Calculated properties

Q: What does SCAN give for Ga₂CdSiO₆ in #146?
A: The computed E_gap is 2.95 eV.

Q: What does PBEsol+SOC give for Na2GeN2 in I4/mmm (+0.75% biaxial strain in the (100) plane)?
A: The computed E_gap is 0.43 eV.

Q: What does HSE12 give for the Ru-Cu-Al compound RuCu₄Al₅ in #123?
A: The computed E_gap is 0.00 eV.

Q: What does DFT-HSE06 give for tetragonal scheelite BVO (+1% biaxial strain in the (001) plane)?
A: The computed E_gap is 3.30 eV.

Task: estimate the M06-2X result for barium triselenide (BaSe₃) in #63.
Answer: computed E_gap 3.08 eV
Measurements on BaSe3 (P-421m) find a band gap of 1.6 eV (powder, optical absorption edge).

Task: estimate the DFT-PBEsol result for B19 PdTi in #51 (+2.4% biaxial strain in the (100) plane, other dimensions held).
Answer: computed E_gap 0.00 eV

Task: estimate the DFT-PBEsol result for tantalum diantimonide (TaSb₂) in #71.
Answer: computed E_gap 0.00 eV
Experiment gives TaSb2 (C2/m) a band gap of 0 eV (a metal, no gap).

Q: What does DFT-r2SCAN give for NiCoAu₂Ca₂P₄ in #21?
A: The computed E_gap is 0.00 eV.

Q: What does DFT-HSE06 give for Li₃AgSr₄As₄ (lithium silver strontium arsenide) in #121?
A: The computed E_gap is 1.22 eV.

Task: estimate the DD-r2SCANH result for PbLaSbO₆ in #149 (at 20 GPa).
Answer: computed E_gap 5.21 eV

Q: What does DFT (LDA) give for the Pt-Au compound Pt₂Au₃ in #166 (+2% biaxial strain in the (0001) plane, other dimensions held)?
A: The computed E_gap is 0.00 eV.

Task: estimate the DFT (LDA) result for CsMgAgO₂ (cesium magnesium silver oxide) in #67.
Answer: computed E_gap 1.25 eV

Q: What does DD-r2SCANH give for germanium nitride (Ge₃N₄) in #220?
A: The computed E_gap is 3.94 eV.

Q: What does r2SCANh give for Ga3Al2As3P2 in Cm (+1.5% shear strain between [001] and [010])?
A: The computed E_gap is 2.15 eV.

Q: What does LDA (VWN) give for Cs₂LiGaCl₆ (cesium lithium gallium chloride) in #164?
A: The computed E_gap is 3.22 eV.

Task: estimate the MS2 result for Sc₂HfAlN (scandium hafnium aluminum nitride) in #123 (on the lattice of Sc2TiAlN).
Answer: computed E_gap 0.00 eV

Task: estimate the DFT-HSE06 result for ZnSr₂Te₂F₂ in #115.
Answer: computed E_gap 2.69 eV

Q: What does DFT-HSE06 give for Ac4AsPH4Br2 in C2/m?
A: The computed E_gap is 2.22 eV.

Q: What does MN12-L give for VPt in P21/m?
A: The computed E_gap is 0.00 eV.

Task: estimate the HSE12s result for the Sr-Cu-Al compound Sr₂Cu₂Al in #71.
Answer: computed E_gap 0.00 eV

Task: estimate the SCAN0 result for SiSn in P-6m2.
Answer: computed E_gap 1.44 eV

Q: What does DFT-HSE06 give for CdHg2ZnS4 in I-42m?
A: The computed E_gap is 1.36 eV.

Q: What does DFT-HSE06 give for the Ti-Ta compound TiTa₃ in #63?
A: The computed E_gap is 0.00 eV.

Task: estimate the HISS result for Mg₂CdZnO₄ (magnesium cadmium zinc oxide) in #8 (-0.5% biaxial strain in the (001) plane).
Answer: computed E_gap 3.84 eV

Task: estimate the DFT-HSE06 result for Nb₂Li₂Se₃O in #156.
Answer: computed E_gap 1.13 eV

Q: What does DFT-HSE06 give for the V-Tl compound V₂Tl in #139 (on the lattice of Nb2Tl)?
A: The computed E_gap is 0.00 eV.

Task: estimate the HSE12s+SOC result for cubic perovskite MoBaO₃.
Answer: computed E_gap 0.00 eV

Q: What does DFT (LDA) give for KBrCl₂ in #166 (on the lattice of RbBrCl2)?
A: The computed E_gap is 2.05 eV.

Task: estimate the PBE0 result for SrAg₂S₂ (strontium silver sulfide) in #139 (on the lattice of BaAg2S2).
Answer: computed E_gap 1.96 eV

Task: estimate the DFT-PBEsol result for ScBiSe₃ (scandium bismuth selenide) in #11.
Answer: computed E_gap 0.84 eV

Task: estimate the DFT-HSE06 result for LuO₂ (lutetium oxide) in #2 (on the lattice of YO2).
Answer: computed E_gap 0.00 eV

Task: estimate the DFT (LDA) result for Hf2Au3Rh in P4mm.
Answer: computed E_gap 0.00 eV